Calculated properties

K2Si2O5 in Cc, no. 9 / vdW-DF3-opt2 / lattice constant a: 16.271 Å / lattice constant b: 11.267 Å / lattice constant c: 9.920 Å / cell angle β: 115.84 degrees
hexagonal NbSi2 / BLYP / lattice constant a: 4.910 Å / lattice constant c: 6.678 Å; vs experimental value: a = 4.785, c = 6.576 Å (CrSi2 type (C40), X-ray diffraction)
half-Heusler HfCoSb in F-43m, no. 216 / r2SCAN meta-GGA / lattice constant a: 6.028 Å; vs experimental value: a = 6.04 Å
CaTaO2N in Pmc21, no. 26 / r2SCAN meta-GGA / lattice constant a: 7.787 Å / lattice constant b: 5.560 Å / lattice constant c: 5.669 Å
Li2WO3(TeO3) in P21/c, no. 14 / MS2 / lattice constant a: 5.359 Å / lattice constant b: 12.921 Å / lattice constant c: 8.495 Å / cell angle β: 125.07 degrees
galenobismutite (PbBi2S4) / r²SCAN+rVV10 / lattice constant a: 11.846 Å / lattice constant b: 4.062 Å / lattice constant c: 14.552 Å; vs experimental value: a = 11.802, b = 4.076, c = 14.569 Å (diffraction, on the paper's own axes)
alpha-La2S3 / DFT-LDA / lattice constant a: 7.426 Å / lattice constant b: 4.092 Å / lattice constant c: 15.510 Å; vs experimental value: a = 7.66, b = 4.22, c = 15.95 Å (diffraction, on the paper's own axes)
D024 HfPd3 in P63/mmc / r²SCANh / lattice constant a: 5.611 Å / lattice constant c: 9.207 Å; vs experimental value: a = 5.595, c = 9.192 Å (DO24)